{"compound": "ordered InBr0.5I0.5", "space_group": "No. 12", "method": "PET-OMat-S (machine-learned potential)", "elastic Debye temperature θD [K]": 108.8}
{"compound": "Pd4S", "space_group": "No. 114", "system": "(001) facet, d_slab = 11.1 Å", "method": "DFT-PBEsol", "computed band gap Eg [eV]": 0.0}
{"compound": "HfSiO4", "space_group": "No. 216", "system": "(110) facet, d_slab = 11.7 Å", "method": "DFT-PBE", "mean NN distance [Å]": 1.679, "film thickness measured between the outermost atomic centers [Å]": 11.04, "shortest interatomic contact [Å]": 1.550}
{"compound": "KRb2AsCl5F", "space_group": "No. 107", "method": "SevenNet-l3i5+D3(BJ) (machine-learned potential)", "ω_max(Γ) of the simulation cell [cm-1]": 398.3}
{"compound": "NbSSe", "space_group": "No. 186", "system": "2D slab, number of layers: 3", "method": "PBE+D3(BJ)", "cleavage energy [J m-2]": 0.6}
{"compound": "normal spinel In2MgS4", "method": "DFT-PBEsol", "calculated density [g/cc]": 4.080, "mean NN distance [Å]": 2.507, "unit-cell parameter a [Å]": 10.76, "average distance d_avg from Mg to the 4 nearest atoms [Å]": 2.464, "observed": "density = 4.132 g/cm³ (spinel, X-ray density), a = 10.687 Å (diffraction)"}
{"compound": "ordered Ge0.5Si0.5O2", "space_group": "No. 14", "system": "(001) facet, d_slab = 4.7 Å", "method": "DFT (LDA)", "conduction band minimum below the vacuum level [eV]": 3.8}
{"compound": "GeBiSbTe4", "system": "neutral Te vacancy (next to 3 Bi) in a sheet, 28-atom cell", "method": "DFT-PBE", "remark": "doubtful", "IP [eV]": 4.8}
{"compound": "B6P", "space_group": "R-3m", "method": "DFT-r2SCAN", "volume [A^3/atom]": 9}
{"compound": "2H-NbS2", "system": "2D slab, number of layers: 3", "method": "optB88-vdW", "electronic DOS in a window of about ±0.2 eV centered on the Fermi energy [states/eV per atom]": 0.912}
{"compound": "TiNbSi4", "space_group": "Pmma", "method": "DFT (LDA)", "remark": "doubtful: it includes the strain energy of another functional's geometry", "formation enthalpy [eV atom⁻¹]": -0.6}
{"compound": "PbCsBr2Cl", "space_group": "No. 123", "method": "DFT (LDA)", "calculated density [g/cc]": 4.794, "mean NN distance [Å]": 3.063, "unit-cell parameter a [Å]": 5.799, "length of lattice vector c [Å]": 5.515, "average distance d_avg from Br to the 2 nearest atoms [Å]": 2.899, "average distance d_avg from Cl to the 2 nearest atoms [Å]": 2.758}
{"compound": "Pt4FeY", "space_group": "No. 187", "method": "DFT (LDA)", "electronic DOS in a window of about ±0.4 eV centered on the Fermi energy [states/eV per atom]": 0.996, "spin polarization near the Fermi level [%]": -28.29, "highest spin magnetic moment among all atomic sites [μB]": 2.456}
{"compound": "GeCr2SiTe6", "space_group": "No. 146", "method": "MACE-MPA-0+D3(BJ) (machine-learned potential)", "formation enthalpy [eV atom⁻¹]": -0.2}
{"compound": "SnSi2Ge3", "space_group": "No. 156", "system": "(11-20) facet, d_slab = 4.0 Å, hydrogen termination", "method": "WC", "remark": "doubtful: the step to a band edge, which was taken from another method's bands, may not hold here", "conduction band minimum below the vacuum level [eV]": 2.7}
{"compound": "WSi2", "system": "(110)-cut slab, thickness ≈ 11 Å, Mo substituted for the outermost W", "method": "DFT-PBEsol", "workfunction [eV]": 4.3}
{"compound": "Ge2PbC3", "system": "In-for-Ge substitution (4-fold site) in a sheet, +1.2% in-plane biaxial strain, 12.5% In doping", "method": "DFT-PBEsol", "electronic DOS in a window of about ±0.4 eV centered on the Fermi energy [states/eV per atom]": 0.243}
{"compound": "GaMnNi2", "space_group": "No. 139", "system": "(100) facet, d_slab = 7.5 Å", "method": "DFT (LDA)", "electronic DOS in a window of about ±0.2 eV centered on the Fermi energy [states/eV per atom]": 0.777, "spin polarization near the Fermi level [%]": -14.16, "highest spin magnetic moment among all atomic sites [μB]": 3.688}
{"compound": "ordered Zr0.5Ti0.5Si2", "space_group": "No. 22", "system": "(110) facet, d_slab = 8.6 Å", "method": "DFT (LDA)", "remark": "doubtful: it includes the strain energy of another functional's geometry", "surface energy [J m-2]": 2.3}
{"compound": "Ba3ZrRu2O9", "space_group": "P63/mmc", "system": "neutral O vacancy (next to 2 Ru), 30-atom cell", "method": "DFT-PBEsol", "electronic DOS in a window of about ±0.4 eV centered on the Fermi energy [states/eV per atom]": 0.459}
{"compound": "Sc2MgSe4", "space_group": "No. 141", "method": "PBE0", "computed largest energy gap near the Fermi level [eV]": 2.747, "computed electronic gap between occupied and empty levels [eV]": 2.747, "observed": "Sc2MgSe4 (Fd-3m): band gap = 2.3 eV (powder, optical absorption)"}
{"compound": "LiB2C4", "space_group": "No. 65", "method": "DFT-PBE", "electronic DOS in a window of about ±0.4 eV centered on the Fermi energy [states/eV per atom]": 0.191}
{"compound": "GeCSi4", "space_group": "No. 2", "system": "(110) facet, d_slab = 13.8 Å", "method": "DFT-PBE", "IP [eV]": 4.8}
{"compound": "CaF2-type Al2Pt", "system": "(110) facet, d_slab = 10.4 Å", "method": "optB86b-vdW", "remark": "doubtful: it includes the strain energy of another functional's geometry", "surface energy [J m-2]": 1.6}